DFT results

CsCoO2 (P4/nmm) by r2SCAN+SOC (remark: not the ground state) => maximum local spin moment 2.946 μ_B, largest magnitude of the atomic orbital moment μ$_{L}$ 0.078 μ_B [experiment: CsCoO2 (Cmce): ordered moment = 2.628 μB (for Co, 300 K, neutron powder diffraction)]
MgPb3Sn2Te6 (C2/m) by PBEsol => E$_{f}$ -0.41 eV/atom
SrLaInSn (F$\bar{4}$3m, #216) by PBEsol => bulk modulus B$_{0}$ 44 GPa
SnGe$_{4}$Si (Imm2, #44), under 4.5 GPa by HSE06 => unit cell dimension a 4.012 angstrom, unit cell dimension b 4.022 angstrom, c-axis lattice parameter 17.06 angstrom, density 5.276 g/cm^3, ⟨d$_{NN}$⟩ 2.434 angstrom, minimum first-shell coordination distance d$_{min}$ of Sn 2.523 angstrom
calcium peroxide (Pna2$_{1}$, #33), (001) in-plane biaxial strain of -3%, no out-of-plane cell relaxation by r2SCAN => ⟨d$_{NN}$⟩ 1.764 angstrom, minimum first-shell coordination distance d$_{min}$ of Ca 2.324 angstrom, distance from Ca to its farthest first-shell neighbor 2.403 angstrom
ordered SrS$_{0.2}$Se$_{0.8}$ (I4/mmm, #139), under 4 GPa by rVV10 => calculated minimum direct energy gap 2.006 eV
Ba$_{2}$Au$_{3}$Pb (Pmm2, #25) by BLYP => mean atomic volume 32.4 Å^3/atom
vanadium disulfide (R$\bar{3}$m, #166) by rVV10 => electronic density of states near the Fermi level (within about 0.2 eV) 0.561 states/eV per atom, ⟨v$_{F}$⟩ 3.161 10⁵ m/s, near-E$_{F}$ spin polarization 3.10 %, maximum local spin moment 0.537 μ_B
Co6ZnGaSn4 (P6/mmm), on the lattice of Co6ZnGaGe4 by PBEsol => min. optical phonon freq. at Γ (imag. as negative) -30.48 cm-1
α-arsenic(III) selenide, -1% axial strain in the [001] direction by MACE-MPA-0+D3(BJ) (machine-learned potential) (remark: doubtful: it relaxed to a cell whose proportions differ from the given one's by over 8%) => mean atomic volume 25.6 Å^3/atom [experiment: unstrained As2Se3 (P21/c): volume = 25.93 Å³/atom (diffraction)]
SrCaPb2TeSe2S (Pm) by PET-OMat-S (machine-learned potential) => bulk modulus B$_{0}$ 42 GPa
CuNi$_{2}$Co (P4/mmm, #123) by r2SCAN => density 9.106 g/cm^3, ⟨d$_{NN}$⟩ 2.460 angstrom, Ni–neighbour distance averaged over the 12 closest atoms 2.495 angstrom, Cu–neighbour distance averaged over the 12 closest atoms 2.495 angstrom
CuAgGe2N2O2 (Pm) by RS-DDH => calculated minimum direct energy gap 3.180 eV
LaN (P63/mmc) by RPA@r2SCAN => E$_{f}$ -1.29 eV/atom [experiment: LaN (Fm-3m): formation enthalpy = -303 kJ/mol (298 K)]
SrCaMgPAs (Cmc2$_{1}$, #36), under 0.5 GPa by DD-PBE0 => calculated minimum direct energy gap 2.070 eV
Cs$_{2}$SI$_{4}$ (I4/mmm, #139) by r2SCAN+D4 => min. optical phonon freq. at Γ (imag. as negative) 13.26 cm-1, mean electronic dielectric constant ε$_{∞}$ 3.737, polarization-averaged long-wavelength refractive index 1.933